Computed values

crystal  space group  case  functional  result  measured
IrRhCdPb  F-43m, cubic  -  HSE06  density of states within about 0.2 eV of the Fermi energy 0.491 states/eV per atom; average Fermi velocity 4.411 10⁵ m/s; stiffness matrix element C11 144.3 GPa; stiffness matrix element C12 173.5 GPa; stiffness matrix element C44 62.86 GPa  -
Pb5Ge2Si3  Imm2  -  SG4  density of states within about 0.2 eV of the Fermi energy 0.387 states/eV per atom  -
ZrZnIn2  P4/mmm, tetragonal  -  LDA  density of states within about 0.2 eV of the Fermi energy 0.288 states/eV per atom; average Fermi velocity 7.945 10⁵ m/s  -
VW  Pm-3m, cubic  -  PBEsol  density of states within about 0.2 eV of the Fermi energy 0.789 states/eV per atom; average Fermi velocity 5.956 10⁵ m/s; Drude plasma energy ħω_p averaged over directions 7.904 eV; direction-averaged resistivity scaling figure of merit (ρ0λ) 5.874 10⁻¹⁶ Ω m²  -
In3Ga2Bi5  R3m  on the lattice of In3Ga2Sb5  r2SCAN  density of states within about 0.2 eV of the Fermi energy 0.051 states/eV per atom  -
La3In2  Immm, orthorhombic  ε_biax = -3.6% in the (010) plane, all other strains zero  r2SCAN  density of states within about 0.2 eV of the Fermi energy 0.688 states/eV per atom; strain energy 26.29 meV per atom; mean biaxial stress (tension positive) -3.961 GPa  -
CuAl2-type iron digermanide  -  -2.4% [001] uniaxial strain  TM  density of states within about 0.2 eV of the Fermi energy 0.388 states/eV per atom; spin polarization P close to the Fermi level -3.55 %; largest atomic spin magnetic moment 1.444 Bohr magnetons  unstrained FeGe2 (tetragonal Al2Cu type, I4/mcm): ordered moment 1.2 μB (for Fe)
LaCu2Zn2  I4/mmm, tetragonal  -  AM05  density of states within about 0.2 eV of the Fermi energy 0.660 states/eV per atom  -
TaWAu8  Cmmm, orthorhombic  -  SOGGA  density of states within about 0.2 eV of the Fermi energy 0.439 states/eV per atom  -
LaGaSi  C2/m  -  LDA  density of states within about 0.2 eV of the Fermi energy 0.375 states/eV per atom  -
Ta5Fe  P4/mmm, tetragonal  (100)-plane biaxial strain: +2.4%  r²SCAN+SOC  density of states within about 0.2 eV of the Fermi energy 0.916 states/eV per atom; largest atomic spin magnetic moment 1.778 Bohr magnetons; maximum on-site orbital magnetic moment (absolute value) 0.065 Bohr magnetons  -
Hf5Te  C2/m  -  GAM  density of states within about 0.2 eV of the Fermi energy 0.926 states/eV per atom  -
Ba2Zn2As2O  I4/mmm  -  HSE06  density of states within about 0.2 eV of the Fermi energy 0.134 states/eV per atom  -
V3Cu  Cmmm, orthorhombic  at a pressure of 5 GPa  rSCAN  density of states within about 0.2 eV of the Fermi energy 0.859 states/eV per atom; average Fermi velocity 3.486 10⁵ m/s  -
TaMo  Fd-3m  -  r2SCAN  density of states within about 0.2 eV of the Fermi energy 0.699 states/eV per atom; average Fermi velocity 6.832 10⁵ m/s; Drude plasma energy ħω_p averaged over directions 7.953 eV; direction-averaged resistivity scaling figure of merit (ρ0λ) 6.393 10⁻¹⁶ Ω m²  -
PtPdSe4  C2/m, monoclinic  -  rVV10  density of states within about 0.2 eV of the Fermi energy 0.373 states/eV per atom  -